DFT-HSE06 predicts that CN3Zr4 [Pm, no. 6] (on the lattice of Nb4CN3) has a calculated band gap of 0.00 eV.

TPSS gives ordered Lu2Se2.5S0.5 [Pm, no. 6] a calculated smallest direct gap of 1.649 eV.

PBEsol0 predicts that Al2BaS2Se2 [Cccm, no. 66] has a calculated smallest direct gap of 5.024 eV.

DFT-PBEsol predicts that Ni2Si2V [P4/mbm, no. 127] has a density of states within about 0.2 eV of the Fermi level of 0.772 states/eV per atom, a shear modulus (Hill average) of 92.84 GPa, a Young's modulus (Hill average) of 242.7 GPa, an elastic constant C11 of 360.4 GPa, an elastic constant C12 of 151.8 GPa and an elastic constant C13 of 129.8 GPa.

Experimentally, BaCO3 (Pnma) at ambient pressure has a refractive index of 1.6 (pigment). DFT-PBEsol gives monoclinic barium carbonate (at 12 GPa) a lowest optical phonon at the zone centre (negative if imaginary) of 107.2 cm⁻¹, a mean electronic relative permittivity of 3.592 and a long-wavelength refractive index (mean over directions) of 1.895.

DFT-r2SCAN predicts that Ca2Ga3SiY6 [I4mm, no. 107] (remark: without LO-TO splitting) has a top optical phonon of 251 cm⁻¹.

MS-B86bl predicts that Br2Li4NNa [R-3m, no. 166] has an energy of formation of -0.92 eV per atom.

DFT-r2SCAN predicts that YScSi2 [Amm2] (on the lattice of YScGe2) has a calculated band gap of 0.00 eV.

Experimentally, MnP (Pnma) has a band gap of 0 eV (a metal, no gap). DFT-HSE06 gives MnP (manganese phosphide) [Cmcm, no. 63] a calculated band gap of 0.00 eV.

PET-OMat-S (machine-learned potential) predicts that PdAuCoSn2 [P3m1] has an elastic constant C44 of 22.24 GPa, a Poisson's ratio (Hill average) of 0.396, a longitudinal speed of sound in a polycrystal of 3.644 km/s, a transverse speed of sound in a polycrystal of 1.511 km/s and an elastic Debye temperature of 191.8 K.

LAK predicts that Cs6OTe2 [Fm-3m, no. 225] has an energy of formation of -1.23 eV per atom.

DFT-r2SCAN gives AcNaSe2Sr2Te2 [P2/m, no. 10] (+1% uniaxial strain along [010]) a lattice constant a of 7.944 Å, a lattice constant b of 4.600 Å, a lattice constant c of 7.987 Å, a density of 5.112 g/cm³, a mean distance to the nearest neighbour of 3.187 Å and a shortest distance from Se to its first shell of neighbours of 3.183 Å.

DFT-r2SCAN gives Al2Se4Te [I4/m, no. 87] (-1% uniaxial strain along [110]) an energy relative to the unstrained cell of 0.294 meV/atom and a uniaxial stress, positive in tension of -0.355 GPa.

DFT-r2SCAN gives Mg2ScCu3 [P4/mmm] a lowest optical phonon at the zone centre (negative if imaginary) of 100.8 cm⁻¹.

DFT-HSE06 predicts that hafnium lead carbide MAX phase (+1.5% biaxial strain in the (0001) plane, other dimensions held) has a calculated band gap of 0.00 eV.

DFT-PBEsol predicts that BeCdSe2 [Cm, no. 8] (at 1.5 GPa) has a static permittivity of 9.9.

optPBE-vdW predicts that CuHf3 [P4/mmm, no. 123] (on the lattice of Hf3Pd) has a density of states within about 0.2 eV of the Fermi level of 1.012 states/eV per atom and a mean Fermi velocity of 2.754 10⁵ m/s.

DFT-HSE06 predicts that Ag2PbTe4Zn [I-42m, no. 121] has a volume of 33.2 Å³ per atom.

TM predicts that Hg3Se2Te3Zn2 [R3m, no. 160] has a calculated band gap of 0.00 eV.

DFT-PBEsol gives IrNbTaV [F-43m, no. 216] a Poisson's ratio (Hill average) of 0.302, a longitudinal speed of sound in a polycrystal of 5.330 km/s, a transverse speed of sound in a polycrystal of 2.837 km/s and an elastic Debye temperature of 380.3 K.

DFT-r2SCAN gives Ba3Y4O9 [R-3] (on the lattice of Ba3In4O9) a lowest optical phonon at the zone centre (negative if imaginary) of -163.1 cm⁻¹, a mean electronic relative permittivity of 4.022, a long-wavelength refractive index (mean over directions) of 2.006 and a birefringence (extraordinary less ordinary index) of 0.022.

DFT-r2SCAN predicts that Co5Al2 [R-3m] (remark: doubtful) has a volume of 11.5 Å³ per atom.

DFT-r2SCAN predicts that AsCsF6Rb2 [R3, no. 146] (remark: doubtful: two programs disagree under PBEsol) has a mean electron mass of 5.72 electron masses.

r2SCAN+D3(BJ) gives rock-salt TiN [Fm-3m] (+1.5% biaxial strain in the (001) plane) a resistivity times mean free path, ρλ (in the basal plane) of 6.146 10⁻¹⁶ Ω m², a resistivity times mean free path, ρλ (along c) of 5.952 10⁻¹⁶ Ω m², an energy relative to the unstrained cell of 9.325 meV/atom and a mean in-plane stress, positive in tension of 10.05 GPa.